DFT results

According to r²SCAN, LaYO4 in P1 has a static dielectric constant of 14.4.
When SnS2 (P-3m1) is measured, the static permittivity is 17.8 (in the basal plane). According to r²SCAN, SnS2 in I-42d has a static dielectric constant of 8.5.
At the r2SCAN+D3(BJ) level, AcScSeO6 in P312 shows a static dielectric constant of 15.4.
According to r²SCAN, CsK3Au2Bi2 in Pm, no. 6 (remark: doubtful) has a static dielectric constant of 13.7.
In the lab, BaSnO3 (cubic perovskite, Pm-3m) shows a static permittivity of 18. At the r²SCAN level, BaSnO3 in Cmcm, no. 63 shows a static dielectric constant of 21.0.
According to r²SCAN, Lu2Sn2O7 in C2/m has a static dielectric constant of 12.9.
When unstrained CaSiO3 (α, C2/c) is measured, the static permittivity is 6.82 (ceramic, at microwave frequency). According to r²SCAN, two-layer pseudowollastonite (CaSiO3) (-1.2% uniaxial strain parallel to [001]) has a static dielectric constant of 9.1.
At the GGA-PBEsol level, K3ClI2 in P-3m1, no. 164 shows a static dielectric constant of 5.6.
According to r²SCAN, Na2PbI4 in Cmmm, no. 65 (biaxially strained by -2.4% in the (001) plane) has a static dielectric constant of 10.4.
In experiments on unstrained CaF2 (fluorite, Fm-3m), the static permittivity is 6.79 (radio frequency). According to GGA-PBEsol, fluorite CaF2 (+2% uniaxial deformation along [110], cell otherwise fixed) has a static dielectric constant of 8.6.
At the r²SCAN level, Be4S3O in P-43m shows a static dielectric constant of 8.5.
According to GGA-PBEsol, MgCdC2N4 in R-3m (1 + 1 superlattice) has a static dielectric constant of 10.1.
Experiment gives unstrained SrO (Fm-3m) a static permittivity of 13. According to GGA-PBEsol, rock-salt SrO in Fm-3m (-0.8% uniaxial strain along [111]) has a static dielectric constant of 19.0.
At the r²SCAN level, BaMgGeSe4 in P4/nbm shows a static dielectric constant of 7.4.
According to r2SCAN+D4, RbSiH2 in C2, no. 5 has a static dielectric constant of 5.3.
According to GGA-PBEsol, Cs2AgTaSe4 in Fddd (-1% uniaxial strain along [010]) has a static dielectric constant of 7.5.
At the r²SCAN level, BaLu2Se4 in Fd-3m, no. 227 shows a static dielectric constant of 12.8.
According to r²SCAN, MgZnGeS4 in I-4, no. 82 (+2.4% uniaxial strain parallel to [110]) has a static dielectric constant of 8.0.
Experiment gives unstrained ZnS (zincblende, F-43m) a static permittivity of 8.1. According to r2SCAN+D4, zinc blende ZnS in F-43m, no. 216 (+1% uniaxial strain parallel to [001]) has a static dielectric constant of 8.4.
At the GGA-PBEsol level, BaIn2O4 in Fd-3m, no. 227 (pressurized to 3 GPa) shows a static dielectric constant of 10.7.
At the r²SCAN level, SrCaMo2O8 in I-4, no. 82 shows a static dielectric constant of 10.4.
At the r²SCAN level, BiInO2S in P4mm, no. 99 (fixed BiGaO2S cell) shows a static dielectric constant of 23.5.
According to GGA-PBEsol, Zn2AsBr in I-42d (remark: doubtful) has a static dielectric constant of 13.6.
According to r2SCAN+D3(BJ)-ATM, KAuF6 in R-3, no. 148 (fixed RbAuF6 cell) has a static dielectric constant of 6.2.